{"compound": "orthorhombic SiGe", "space_group": "Pmma", "method": "LDA", "bulk modulus B [GPa]": 86}
{"compound": "wurtzite AlN", "space_group": "P63mc", "system": "+3% uniaxial strain along [11-20]", "method": "revPBE+D3(BJ)", "atomic volume [Å³ per atom]": 10.4, "experimental value": "unstrained AlN (P63mc): volume 10.43 Å³/atom (diffraction)"}
{"compound": "4H-carborundum", "method": "PBE", "atomic volume [Å³ per atom]": 10.6, "experimental value": "SiC (R3m): volume 10.35 Å³/atom (diffraction)"}
{"compound": "trigonal GeSi3O8", "space_group": "P321", "system": "P321 order with 50% unlike pairs", "method": "PBE", "formation energy per atom [eV atom⁻¹]": -2.49}
{"compound": "rhombohedral Ni3Cu3Sn2", "space_group": "R3m", "method": "r2SCAN", "DOS within ~0.2 eV of E_F [states/eV per atom]": 0.433}
{"compound": "trigonal Al4N3As", "space_group": "P3m1", "method": "vdW-DF-cx", "remark": "doubtful: it includes the strain energy of another functional's geometry", "formation energy per atom [eV atom⁻¹]": -0.81}
{"compound": "rhombohedral In2GaAlO6", "space_group": "R3", "system": "+1.5% biaxial strain in the (11-20) plane, other dimensions held", "method": "PBEsol", "E(ε) − E(0) [meV atom⁻¹]": 5.283, "average in-plane stress (tensile positive) [GPa]": 5.530}
{"compound": "Al3PAs2", "space_group": "Imm2", "method": "PET-OMAD-S (machine-learned potential)", "θ_D^el [K]": 399.2}
{"compound": "hexagonal K5NaSe3", "space_group": "P-62m", "method": "PBE+D3", "m_e* [mₑ]": 0.25}
{"compound": "tetragonal caesium silver antimony iodide", "space_group": "P4/mmm", "system": "+2.4% biaxial strain in the (100) plane", "method": "PBEsol", "average in-plane stress (tensile positive) [GPa]": 0.766}
{"compound": "Ga2SeS", "space_group": "P63mc", "method": "PBE+D3(BJ)", "m_e* [mₑ]": 0.16}
{"compound": "Cd3BeS3Se", "space_group": "R3m", "system": "+4.5% shear strain between [1-100] and [11-20]", "method": "mBJ", "calculated smallest valence-to-conduction band gap at the same k-point [eV]": 2.669}